First-principles data

r2SCAN run on MgRh6P4 [No. 187], without spin polarization finished: V/N = 13.7 A^3/atom; vs observed: MgRh6P4 (P-6m2): volume 13.69 Å³/atom (diffraction)
r²SCAN+U run on LiGaF4 [No. 65] finished: V/N = 10.4 A^3/atom
r2SCAN run on Sc2CuGa [No. 123] finished: V/N = 17.9 A^3/atom
r2SCAN run on Na4CdO3 [No. 44] finished: V/N = 14.9 A^3/atom
r2SCAN run on Li9Zn2P2F7 [No. 129] finished: V/N = 10.5 A^3/atom
r²SCAN+rVV10 run on LiZr2Ni3Bi3 [No. 44] finished: V/N = 19.5 A^3/atom
r²SCAN+rVV10 run on Na2SnF6 [No. 87] finished: V/N = 17.4 A^3/atom
LDA run on Ba2NiH6 [Fm-3m] finished: V/N = 12.6 A^3/atom
r²SCAN+rVV10 run on K2Mo3As3 [No. 187] finished: V/N = 24.4 A^3/atom
r2SCAN run on AgCdVO4 [No. 8] finished: V/N = 13.7 A^3/atom; vs observed: AgCdVO4 (Pnma): volume 13.29 Å³/atom (diffraction)
r2SCAN run on Lu5SbTe4 [No. 166] finished: V/N = 27.4 A^3/atom
r2SCAN run on KCrTe2 [No. 166] finished: V/N = 29.6 A^3/atom